Calculations on InGaO3 [Pcca] with r2SCAN meta-GGA yield an ε_s of 22.3. With DFT (PBEsol), we obtain for ordered LaSc2In1.5Ga1.5 [I4/mmm] a volume of 22.3 Å3/atom. With r2SCAN meta-GGA, we obtain for rutile HfO2 a volume of 12.4 Å3/atom. In the lab, HfO2 (P21/c) shows a volume of 11.53 Å³/atom (diffraction). With r2SCAN meta-GGA, we obtain for Ti2SnPtS8 [P3m1] an electron effective mass of 0.93 m_e. Calculations on Ga3AlP2As2 [Pmm2] (at 1.5 GPa) with HSE06 hybrid DFT yield a volume of 21.3 Å3/atom. Calculations on chalcopyrite CuAlSe2 [I-42d] with HSE06 hybrid DFT yield a calculated E_g of 2.28 eV. As measured, it has a band gap of 2.71 eV (chalcopyrite). Calculations on La5Au [P4/mmm] with AM05 yield a density of states within about 0.4 eV of the Fermi energy of 1.335 states/eV per atom. Calculations on Mg2Al2Te4Se [P-3m1] (+0.5% strain applied along the [1-100] axis) with r²SCAN+D3(BJ) (remark: without LO-TO splitting) yield a highest optical phonon frequency at Γ of 417 cm^-1. Calculations on scheelite-type YVO4 [I4_1/a] (-3% isotropic strain within the (100) plane) with r2SCAN meta-GGA yield a unit-cell edge length c of 10.87 Å, a crystallographic density D_x of 4.935 g/cc, an average distance from each atom to its closest neighbor of 1.817 Å, a shortest bond length from V to its first coordination sphere of 1.707 Å, a maximum distance from V to its first-shell neighbors of 1.730 Å and an out-of-plane strain normal to (100) of 3.006 %. Measurements on unstrained YVO4 (I41/a) find a = 5.032, c = 11.233 Å (powder, synchrotron X-ray diffraction). Measurements on unstrained YVO4 (zircon, I41/amd) find a density of 4.23 g/cm³ (single crystal). Calculations on BaIrPdO6 [P312] (-2.4% biaxial strain in the (0001) plane, other dimensions held) with HSE06 hybrid DFT yield a calculated E_g of 1.48 eV. With PBEsol+DMFT, we obtain for Y2Ru2Zn [Immm] a highest long-lived on-site d-electron moment in the paramagnetic (PM) phase of 0.187 μB, a maximum short-time (τ = 0) d-shell moment of 1.480 μB and a quasi-particle mass in units of the bare band mass of 1.197. With r2SCAN meta-GGA, we obtain for Na2HgGeTeSSe2 [P1] a lowest ω_opt(Γ) (< 0 if imaginary) of 34.44 cm^-1. With PET-OMat-S (machine-learned potential), we obtain for Fe3GaAl2 [P4/mmm] (-3.6% biaxial strain in the (001) plane, other dimensions held) (remark: without LO-TO splitting) a highest optical phonon frequency at Γ of 376 cm^-1. Calculations on Ti3ReNi2 [P4/mmm] with DFT (PBEsol) yield an elastic stiffness c33 of 235.0 GPa, an elastic stiffness c44 of 66.25 GPa, a VRH Poisson's ratio of 0.351, an isotropic aggregate V_P of 5.518 km s⁻¹, a polycrystalline transverse sound velocity of 2.644 km s⁻¹ and a Θ_D (elastic) of 370.0 K. Calculations on TaRuCoZn [F-43m] with r²SCAN+rVV10 yield a volume of 13.4 Å3/atom. Calculations on La2YAlN [P4/mmm] with DFT (PBEsol) yield an E_form of -0.85 eV/atom. With r²SCAN+D4, we obtain for ordered Cs0.75K0.25I [Cmmm] an electron effective mass of 0.36 m_e. With r²SCAN+SOC, we obtain for InAl3N3Sb [Pm] a density of states within about 0.2 eV of the Fermi energy of 0.142 states/eV per atom. With MACE-MPA-0 (machine-learned potential), we obtain for Ca3GaO [Pm-3m] (-0.8% biaxial strain in the (001) plane) a total energy per atom referenced to zero strain of 0.658 meV atom⁻¹ and a direction-averaged in-plane stress σ_ip (positive for tension) of -0.602 GPa. Calculations on W2Mo2Ir3Pt [Cmm2] with r2SCAN meta-GGA yield an E_form of -0.33 eV/atom. Calculations on Sc2Fe2Al [Immm] with r2SCAN meta-GGA (remark: doubtful) yield a lowest ω_opt(Γ) (< 0 if imaginary) of 142.2 cm^-1. With HSE06 hybrid DFT, we obtain for BaSrTa2N2Se4 [I4mm] a calculated E_g of 0.68 eV. Calculations on Ru3ZnGa2 [P4/mmm] with SCAN yield a calculated E_g of 0.00 eV. With rMS-RPBEl, we obtain for Ca2AlO4 [I4/mmm] an E_form of -2.56 eV/atom.